| Crystal | Symmetry | Case | Theory | Remark | Result | experimental value |
|---|---|---|---|---|---|---|
| HoRhIn | #189 | - | DFT (PBEsol) | - | mean atomic volume 20.2 Å³ per atom | volume = 20.72 Å³/atom (diffraction) |
| Tl$_{2}$CdGeS$_{4}$ | #121 | - | r²SCAN+rVV10 | - | volumetric mass density 6.14 g/cc; energy relative to competing phases -1 meV per atom; E$_{coh}$ 3.37 eV atom⁻¹ | - |
| NaGaGe$_{2}$O$_{6}$ pyroxene | - | - | r²SCAN+rVV10 | - | bulk elastic modulus 103 GPa | - |
| (11-24) CaSmGa surface | #194 | - | r2SCAN meta-GGA | on (11−24), N next to Ca and Sm, H to Sm, at a higher saddle than the lowest, with the bond at 1.32 Å | energy of the NH$_{3}$ dissociation transition state with the r2SCAN functional -0.347 eV | - |
| Y$_{2}$AsS | #166 | - | r2SCAN meta-GGA | - | magnetic moment per atom 0.00 Bohr magnetons per atom | - |
| GeAs4Te7 | P-3m1 | - | HSE06 hybrid DFT | - | theoretical smallest direct gap 0.44 eV; theoretical SOC-corrected band gap 0.05 eV | - |
| Y2Ge | Pnma | (100) surface | r2SCAN meta-GGA | on the second side of (100), next to Y | dissociation barrier of adsorbed N$_{2}$ (r2SCAN) 1.45 eV; dissociative chemisorption energy of N$_{2}$ with fragments on neighbouring sites at the r²SCAN level -5.23 eV | - |
| MgCdSi2P4 | I-4 | (110) surface | band alignment in G0W0 (on r²SCAN's bands) | - | quasiparticle ionisation energy (IE) from G_0W_0 6.39 eV; EA (G0W0, most stable surface) 4.05 eV | - |
| (101) CaMgPd surface | #62 | - | the study of adsorption in BEEF-vdW (on RPBE's structures) | - | BEEF-vdW ensemble spread of the H* binding energy 0.16 eV; BEEF-vdW ensemble spread in ΔE$_{ads}$(CO) 0.12 eV; standard deviation of E$_{ads}$(H) − E$_{ads}$(CO) over the BEEF-vdW ensemble 0.22 eV | - |
| Ca$_{6}$Al$_{7}$O$_{16}$ | #220 | - | r2SCAN meta-GGA | - | bulk elastic modulus 105 GPa | - |
| (111) ZrP$_{2}$S$_{7}$ surface | #70 | - | r²SCAN+rVV10 | - | surface energy σ 0.24 J m-2 | - |
| pyrochlore Dy$_{2}$Sn$_{2}$O$_{7}$ | - | - | HSE06 hybrid DFT | without spin-orbit coupling | minimum direct CB1–CB2 splitting near the CBM (HSE06, up to 5 eV) 1.82 eV | - |